Calculated properties

crystal; space group; case; functional; remark; result; lab value
ilmenite-type ZnTiO3; R-3; Na substituting for Ti, 1 in 8; PBEsol+SOC; -; "total spin moment per cell 2.999 Bohr magnetons; largest local magnetic moment (spin contribution) 0.367 Bohr magnetons; maximum absolute local orbital moment 0.003 Bohr magnetons"; -
SrCa3Zn2; P4mm; neutral Ca vacancy (13-fold site), 24-atom cell, from the pure elements; r²SCAN+SOC; -; formation energy 1.59 eV; -
Ti4Nb3Pt2; P-3m1; neutral H interstitial, 36-site supercell, all Δμ = 0 relative to the elemental phases; vdW-DF3-opt2; doubtful: it includes the strain energy of another functional's geometry; formation energy -0.29 eV; -
ordered Cd0.5Zn0.5S; Cm; -; r2SCAN; -; electron band mass 0.18 m_0; -
BaCaPt3Cu; R3m; -; r2SCAN; -; volume per atom 19.5 A^3/atom; -
Pd5GaP; P4/mmm; In atom occupying a Ga lattice site, substitution level 1/4; r2SCAN; -; average DOS within approximately ±0.4 eV of the Fermi level 0.181 states/eV per atom; -
C54 RuAl2; -; (010) slab, 10.0 Å thick layer; HSE03; -; computed energy gap 0.00 eV; bulk RuAl2 (Fddd): band gap = 0.3 eV (polycrystal, 95% dense, Arrhenius fit of resistivity above 500 K)
Ca2RuIrSn4; Amm2; Hf substituting for Ca (next to 3 Ir and 10 Sn), 1 in 8; PBEsol; -; average DOS within approximately ±0.4 eV of the Fermi level 0.450 states/eV per atom; -
Mg2PdGa8; P4/mmm; -; PBEsol; -; average DOS within approximately ±0.4 eV of the Fermi level 0.358 states/eV per atom; -
YSi2; -; (110) film, about 8 Å thick; PBEsol; -; "unit-cell parameter a 5.538 Å; lattice parameter b 7.826 Å; mean nearest-neighbour distance 2.551 Å; thickness d from the bottommost to the topmost atom 7.000 Å"; -
V9W; P21/m; -; r2SCAN; -; average DOS within approximately ±0.4 eV of the Fermi level 1.447 states/eV per atom; -
Ba2AlGa3O8; P3; -; SOGGA11; doubtful: this method may have relaxed the cell to another structure than the given one; formation enthalpy -2.08 eV/atom; -
EuI2; P21/c; (001) surface, 7.7 Å film; CHGNet 0.3.0 (machine-learned potential); -; surface energy σ 0.20 J/m^2; -
BaCaAu2As2; P-3m1; (11-20) surface, 8.9 Å film; HSE06; doubtful: it includes the strain energy of another functional's geometry; surface energy σ 0.73 J/m^2; -
Ca5Ge3H; Fmmm; Si atom occupying a Ge lattice site (9-fold site), substitution level 1/12; LDA; -; substitution energy E_sub 0.40 eV; -
CaBiAsO6; P312; -; r2SCAN; -; volume per atom 13.2 A^3/atom; -
Sn3PtS8; R-3m; -; r²SCAN+D3(BJ); -; electron band mass 0.46 m_0; -
Hf2NiSi2; C2/m; (010) slab, 5.8 Å thick layer; r2SCAN; -; surface energy σ 2.54 J/m^2; -
Rb2NiBr4Cl2; I4/mmm; (101) slab, 17.3 Å thick layer; r²SCAN+rVV10; doubtful: the gap is so narrow that the bands may be crossed or inverted; computed energy gap 0.13 eV; -
Ca3STe2; P63/mmc; (10-10) surface, 11.0 Å film; sX-LDA; doubtful: the cells may differ in a second way, such as a distortion that only some of them made, so their differences needn't come from the stated change; valence band maximum below the vacuum level 4.47 eV; -
AlAsO4; P21; -; PBEsol; -; formation enthalpy -2.00 eV/atom; AlAsO4 (P3121): formation enthalpy = -1431.1 kJ/mol (298.15 K)
PdNiCuGa; I-4m2; -; r²SCAN+SOC; -; average DOS within approximately ±0.4 eV of the Fermi level 0.326 states/eV per atom; -
Hf2Al2Si2C5; R3m; -; r²SCAN+SOC; -; average DOS within approximately ±0.4 eV of the Fermi level 0.138 states/eV per atom; -
In2CrTeO8; Cmmm; -; r²SCAN+rVV10; -; largest local magnetic moment (spin contribution) 1.818 Bohr magnetons; -
purple plague (AuAl2); Fm-3m; Nb substituting for Au, 1 in 8; PBEsol; -; substitution energy E_sub 3.17 eV; -
Mg2Ga3AlO8; R3m; neutral Mg-on-Ga antisite defect, 28-site supercell, all Δμ = 0 relative to the elemental phases; SevenNet-l3i5 (machine-learned potential); -; formation energy -0.02 eV; -
Pd6Sn2P; P31m; neutral C interstitial, 27-atom cell, from the pure elements; optB88-vdW; doubtful: it includes the strain energy of another functional's geometry; formation energy 3.79 eV; -
ordered Sn0.375Ge0.25Si0.375; Pmm2; neutral Si-on-Sn antisite defect (site 2 of 3), 32-site supercell, all Δμ = 0 relative to the elemental phases; WC; -; formation energy -0.02 eV; -
ordered BaMg0.5Cd0.5; P4/mmm; -; r2SCAN; -; volume per atom 39.8 A^3/atom; -
AgCuIn4; Cccm; neutral Cu interstitial, 36-atom cell, from the pure elements; PET-OMAD-S (machine-learned potential); -; formation energy 0.68 eV; -
Zr4NiCu; I422; (100) slab, 13.1 Å thick layer; HISS; doubtful: it includes the strain energy of another functional's geometry; surface energy σ 1.89 J/m^2; -
LaCoIn5; P4/mmm; Y atom occupying a La lattice site, substitution level 1/4; HSE06; -; average DOS within approximately ±0.4 eV of the Fermi level 0.337 states/eV per atom; -